r²SCAN run on Al2YLaO6 [R32], ε_biax = +1.2% in the (0001) plane finished: theoretical band gap = 5.08 eV
HSE03 run on NiClI, 2D sheet, strained -1% along both in-plane axes finished: magnetic moment = 0.66 μB per atom
MS2 run on ZnTe (zinc telluride) finished: volume = 27.9 Å³ per atom; vs observed: volume = 28.22 Å³/atom (diffraction)
rigid-ion Morse (force field) run on BaSiO3 [Amm2] finished: shear modulus (Hill average) = 49.86 GPa, Young's modulus (Hill average) = 126.7 GPa, Poisson's ratio (Hill average) = 0.270, longitudinal speed of sound in a polycrystal = 5.464 km/s, transverse speed of sound in a polycrystal = 3.066 km/s, elastic Debye temperature = 428.1 K
PBEsol run on Hg2Zn2SeTe3 [Pm] finished: density = 6.932 g/cm³, mean distance to the nearest neighbour = 2.594 Å, lattice constant a = 7.587 Å, lattice constant b = 4.385 Å, lattice constant c = 7.588 Å, β of the conventional cell = 109.4 °
WC run on TaSc3O7 [Cmmm] finished: theoretical smallest direct gap = 2.645 eV
PET-MAD-S 1.6 (machine-learned potential) run on Cr3Si-type RhNb3 finished: volume = 17.0 Å³ per atom; vs observed: volume = 16.73 Å³/atom (diffraction)
SevenNet-0 (machine-learned potential) run on In6P5As [C222], +2.4% biaxial strain in the (001) plane finished: volume = 27.5 Å³ per atom
PBE run on CdSnO3 (cadmium metastannate) [R32], ε_biax = +1.6% in the (11-20) plane finished: electron effective mass = 0.14 electron masses
optB88-vdW run on NaMn2InTe4 [I-42m] finished: volume = 34.4 Å³ per atom
PBE run on Co3Fe [Cmmm], uniaxially strained by +0.75% along [001] finished: density of states within about 0.2 eV of the Fermi level = 0.994 states/eV per atom, mean Fermi velocity = 3.098 10⁵ m/s, spin polarisation near the Fermi level = -67.01 %, largest spin moment on one atom = 2.498 μB
PBEsol run on L12 LaPb3 [Pm-3m] finished: lowest optical phonon at the zone centre (negative if imaginary) = 58.90 cm⁻¹
GLLB-SC run on PtSnS4, 2D sheet, +3% uniaxial strain along the shortest lattice vector finished: hole mass (harmonic mean over directions) = 0.575 m_e
PBEsol run on Pd2AuGe [Fm-3m] finished: density = 12.93 g/cm³, mean distance to the nearest neighbour = 2.720 Å, lattice constant a = 6.281 Å, mean distance from the Au site to its 8 nearest neighbours = 2.720 Å
PET-OMat-S (machine-learned potential) run on Ge2V2Te5 [P-3m1] finished: volume = 26.8 Å³ per atom
LDA run on SnBaO2 [P4mm], lattice fixed to that of PbSnO2 finished: theoretical band gap = 1.11 eV